Task: estimate the HSE06+D3 result for C₁₂H₄F₄Cl₂Se₂ in P1̄, no. 2.
Answer: calculated minimum direct band gap 2.667 eV

Q: What does HSE06+D3(BJ) give for HfS₂O₆ in P3̄m1, no. 164?
A: The calculated minimum direct band gap is 5.895 eV and the median photon energy hν for optical transitions is 10.66 eV.

Task: estimate the DFT (PBEsol) result for In₃Ga₂AlP₆ (indium gallium aluminum phosphide) in Pm, no. 6 (+6.75% shear strain between [010] and [100]).
Answer: calculated minimum direct band gap 0.876 eV

Experimentally, BaTiO3 (tetragonal, P4mm) has a smallest direct gap of 3.13 eV (single crystal, 298 K, from k^2 extrapolation, optical absorption edge).
Task: estimate the B3LYP result for BaTiO₃ (barium titanium oxide) in P2₁/m, no. 11.
Answer: calculated minimum direct band gap 5.744 eV

Q: What does HISS give for ordered Ga₀.₅Al₀.₅Se₀.₈₇₅S₀.₁₂₅ in P3m1, no. 156?
A: The calculated minimum direct band gap is 2.407 eV.

Task: estimate the optB88-vdW result for Cu2CrSe4 in I-42m (+2% uniaxial strain along [001]) (remark: doubtful: the gap is so narrow that the bands may be crossed or inverted).
Answer: calculated minimum direct band gap 0.428 eV

Q: What does DFT (LDA) give for SrPbW₂O₈ (strontium lead tungsten oxide) in I4̄, no. 82 (on the lattice of BaSrW2O8)?
A: The calculated minimum direct band gap is 3.949 eV.

Task: estimate the DFT (PBEsol) result for Na₃NO₃Se in R3c, no. 161 (on the lattice of Ag3NO3Se).
Answer: calculated minimum direct band gap 2.451 eV

Q: What does HISS give for C₈H₈BrNSe₂ in P2₁, no. 4 (at 2 GPa)?
A: The calculated minimum direct band gap is 2.535 eV.

When unstrained CuGaS2 (chalcopyrite, I-42d) is measured, the band gap is 2.5 eV (298 K).
Task: estimate the hybrid DFT (HSE06) result for chalcopyrite CuGaS2 in I-42d (-1.2% biaxial strain in the (110) plane).
Answer: calculated minimum direct band gap 2.268 eV

In the lab, Ba0.5Sr0.5TiO3 (alloy, Pm-3m) shows a smallest direct gap of 3.96 eV (film, optical transmittance).
Task: estimate the DFT (r2SCAN) result for ordered Ba₀.₅Sr₀.₅TiO₃ in P4mm, no. 99.
Answer: calculated minimum direct band gap 2.588 eV

Q: What does HSE06+D3 give for C₁₀H₄F₂O₂Te in Pnma, no. 62?
A: The calculated minimum direct band gap is 3.730 eV and the hole effective mass (harmonic mean over directions) is 4.184 m_e.

Task: estimate the DFT (LDA) result for Mg₂BaP₂O₈ in P3̄, no. 147 (-3% biaxial strain in the (0001) plane).
Answer: calculated minimum direct band gap 4.864 eV

Task: estimate the hybrid DFT (HSE06) result for Cd₃PbS₃Te in R3m, no. 160.
Answer: calculated minimum direct band gap 1.754 eV

Q: What does hybrid DFT (HSE06) give for BaTi₂O₅ (barium titanium oxide) in C2/m, no. 12?
A: The calculated minimum direct band gap is 3.884 eV.

Task: estimate the DFT (r2SCAN) result for Zn₇S₃Te₄ in R3m, no. 160.
Answer: calculated minimum direct band gap 0.759 eV

Q: What does rVV10 give for C₄Cl₄S₃ in P1̄, no. 2 (+0.75% biaxial strain in the (001) plane)?
A: The calculated minimum direct band gap is 1.569 eV.

Q: What does PBEsol+D3 give for Ga₇N₃Sb₂As₂ in P1, no. 1 (remark: doubtful: the gap is so narrow that the bands may be crossed or inverted)?
A: The calculated minimum direct band gap is 0.188 eV.

Q: What does r²SCAN0 give for Cd₂Pb₃Sn₃S₈ (cadmium lead tin sulfide) in Pmm2, no. 25?
A: The calculated minimum direct band gap is 0.857 eV.

Q: What does HSE06+D3 give for ordered GaSe₀.₆₂₅S₀.₃₇₅ in P3m1, no. 156?
A: The calculated minimum direct band gap is 2.064 eV.

Q: What does HSE06@PBE give for Tl₃SeO₄F in I4/mcm, no. 140 (+2.4% uniaxial strain along [001])?
A: The calculated minimum direct band gap is 3.965 eV.

Task: estimate the WC result for Pb₃Nb₂O₈ (lead niobium oxide) in R3̄m, no. 166.
Answer: calculated minimum direct band gap 3.162 eV

Q: What does hybrid DFT (HSE06) give for BeCuGaSe₃ (beryllium copper gallium selenide) in Cc, no. 9?
A: The calculated minimum direct band gap is 2.115 eV.

Q: What does hybrid DFT (HSE06) give for ordered In₀.₈Al₀.₂P₀.₆Sb₀.₄ in Imm2, no. 44 (at 2 GPa)?
A: The calculated minimum direct band gap is 0.910 eV.

Q: What does HSE06+D3 give for C17Fe5NiO16 in P-1?
A: The calculated minimum direct band gap is 2.541 eV.

Task: estimate the hybrid DFT (HSE06) result for Cd₂PbSeTe₂ in P3m1, no. 156 (at 2 GPa).
Answer: calculated minimum direct band gap 1.238 eV

Q: What does GW (G0W0 from r²SCAN) give for RuO4 in C2/c (at 6 GPa)?
A: The calculated minimum direct band gap is 4.135 eV.

Task: estimate the GW (G0W0 from PBE) result for ordered Mg₀.₂₅Zn₀.₇₅S₀.₂₅Te₀.₇₅ in Amm2, no. 38 (+2% uniaxial strain along [100], other dimensions held).
Answer: calculated minimum direct band gap 1.331 eV

Task: estimate the HSE06+D3 result for ordered GaTe₀.₅S₀.₅ in R3m, no. 160.
Answer: calculated minimum direct band gap 1.451 eV

Task: estimate the HSE06+D3 result for C₄OS₅ in Pc, no. 7.
Answer: calculated minimum direct band gap 2.500 eV and hole effective mass (harmonic mean over directions) 2.011 m_e

Q: What does B1WC give for MgAg₂GeS₄ in I4̄2m, no. 121?
A: The calculated minimum direct band gap is 2.417 eV.

Q: What does GW (G0W0 from PBEsol) give for Sr2Sn3O8 in C2/m?
A: The calculated minimum direct band gap is 4.551 eV.